Simulation summary

1. CsAcSeS (P2/m): DFT-PBEsol bulk modulus 34 GPa
2. LaSbO₄ (I4₁/a): DFT-PBEsol static permittivity 22.0
3. YScAl₄ (F4̄3m): DFT-HSE06 (remark: without LO-TO splitting) top optical phonon 425 cm⁻¹
4. CsRbAgCl₇ (I4̄m2): DFT-PBEsol (remark: doubtful) hole mass (harmonic mean over directions) 0.750 m_e
5. SbSeBr (P6₃mc): rev-vdW-DF2 energy of formation -0.54 eV per atom
6. Ga₄SbAsBi₂ (I4̄): DFT-HSE06 transverse speed of sound in a polycrystal 2.237 km/s, elastic Debye temperature 241.1 K
7. L10 PtPd (P4/mmm): DFT-r2SCAN volume 15.1 Å³ per atom
8. ZrGe (Cmcm): PET-OMat-S (machine-learned potential) lowest optical phonon at the zone centre (negative if imaginary) 103.8 cm⁻¹
9. SrPtAl2Si (I4mm): PET-OMAD-S (machine-learned potential) elastic constant C44 52.07 GPa, Poisson's ratio (Hill average) 0.281, longitudinal speed of sound in a polycrystal 4.782 km/s, transverse speed of sound in a polycrystal 2.642 km/s, elastic Debye temperature 326.5 K
10. VRhCoZn (I4̄m2), at p = 20 GPa: DFT-HSE06 volume 11.4 Å³ per atom
11. KNaTeBrCl5 (P1): DFT-PBEsol energy of formation -1.23 eV per atom
12. Sn5SSe2Te2 (R3m): DFT-r2SCAN volume 29.1 Å³ per atom
13. Nb₄AsP₃ (C2), (001) plane strained biaxially by -1.5%: PET-OMat-S (machine-learned potential) (remark: without LO-TO splitting) top optical phonon 401 cm⁻¹
14. MnRu₂Sb (Fm3̄m): r2SCAN+rVV10 density of states within about 0.2 eV of the Fermi level 0.596 states/eV per atom, mean Fermi velocity 3.308 10⁵ m/s, spin polarisation near the Fermi level 89.21 %, largest spin moment on one atom 3.815 μB [expt.: ordered moment = 4.4 μB (for Mn, neutron diffraction)]
15. Pt₃Si₂ (Cmcm): PET-OMat-S (machine-learned potential) bulk modulus 203 GPa
16. In₂AlP₃ (C222₁): DFT-r2SCAN (remark: without LO-TO splitting) top optical phonon 423 cm⁻¹